1. GaAlNAs (P3m1), neutral As interstitial, 36-atom cell, from the pure elements: LDA (remark: doubtful: it includes the strain energy of another functional's geometry) formation energy 0.94 eV
2. GaAl4P5 (Cm), neutral Cu interstitial, 30-atom cell, from the pure elements: PBEsol formation energy 1.62 eV
3. GaAl2N3 (No. 156), Ga_Al^0 (site 1 of 2), 24-atom cell, μi = μi(pure element): SevenNet-l3i5 (machine-learned potential) formation energy 1.84 eV
4. SrFCl (P63/mmc): PBEsol volume 20.2 Å^3/atom; vs measured: SrFCl (P4/nmm): volume = 19.74 Å³/atom (diffraction)
5. CaAu2Cd, (110) film, about 7 Å thick, with Mg for the outermost Ca: r2SCAN (remark: doubtful) WF 4.26 eV
6. ordered RuP0.5As0.5(010) (No. 26), d_slab = 6.5 Å: PBEsol (remark: doubtful: it includes the strain energy of another functional's geometry) surface energy σ 2.31 J/m²
7. Hf3Nb2CN4 (No. 166), Nb_Hf^0 (site 2 of 2), 40-atom cell, μi = μi(pure element): r2SCAN (remark: doubtful: it includes the strain energy of another functional's geometry) formation energy 1.29 eV
8. YSc2AlN4 (No. 10): SevenNet-l3i5 (machine-learned potential) isotropic shear modulus μ (Hill approximation) 101.0 GPa, Young's modulus (Voigt–Reuss–Hill average) 258.8 GPa, highest Γ-point phonon frequency of the simulation cell 683.5 cm-1, Voigt-Reuss-Hill Poisson ratio ν_VRH 0.281, aggregate compressional wave velocity VP 8.497 km/s, polycrystalline shear wave velocity 4.688 km/s
9. PdNiGe2(100) (No. 31), d_slab = 7.1 Å: PBEsol WF 4.58 eV
10. Ga2AlN3 (I-4m2), neutral Ga vacancy, 30-atom cell: PBEsol net magnetic moment of the simulation cell (spin only) 3.001 μB, largest on-site spin moment 0.433 μB
11. C49 TiSi2: PBE density of states within about 0.2 eV of the Fermi energy 0.258 states/eV per atom
12. HgZnSeTe (R3m), (11-20) surface, 6.6 Å film: HSE06 E_vac − E_VBM 5.81 eV
13. Zr3Ti2Si3 (P63/mcm), Nb substituting for Zr, 1 in 12: BLYP density of states within about 0.4 eV of the Fermi energy 0.647 states/eV per atom
14. Sn2CGe (R3m), (11-20) surface, 5.9 Å film: LDA surface energy σ 0.53 J/m²
15. ordered GeS0.5Se0.5 (No. 11), two-dimensional structure, 2-layer: rev-vdW-DF2 harmonic average of the effective mass of holes over crystal directions 0.315 m_e
16. ordered Sc0.5In0.5N(110) (No. 123), d_slab = 11.4 Å: PBEsol ⟨dNN⟩ 2.227 Å, geometric slab thickness excluding atomic radii 9.195 Å, closest atom–atom distance 2.153 Å
17. KH (Fm-3m), (110) surface, 4.0 Å film: vdW-DF-C09 surface energy σ 0.40 J/m²
18. MgO(110) (No. 216), d_slab = 4.9 Å: PBEsol E_vac − E_VBM 5.25 eV; vs measured: MgO (Fm-3m): ionisation energy = 6.7 eV (MIES)
19. alpha-LiAlO2 (No. 166), P_O, in-plane biaxial strain of -0.75%, (0001) orientation (pseudocubic {111}), 1-in-14 substitution: PBEsol+D3(BJ) net magnetic moment of the simulation cell (spin only) 1 μB, largest on-site spin moment 0.509 μB
20. Ni3Sn2Sb2 (C2/m): PBEsol density of states within about 0.2 eV of the Fermi energy 0.433 states/eV per atom
21. Sb2Se2Te (R3m), sheet, 2 layers: PBE0@PBE theoretical band-gap energy 1.02 eV
22. SnPtSSe3 (No. 6): GLLB-SC harmonic average of the effective mass of holes over crystal directions 0.300 m_e
23. Ga3P2As(010) (No. 44), d_slab = 17.5 Å: r2SCAN theoretical band-gap energy 1.14 eV
24. Si13C3 (Pm), neutral Si interstitial, 32-atom cell, Si-rich: PET-OMat-S (machine-learned potential) formation energy 2.62 eV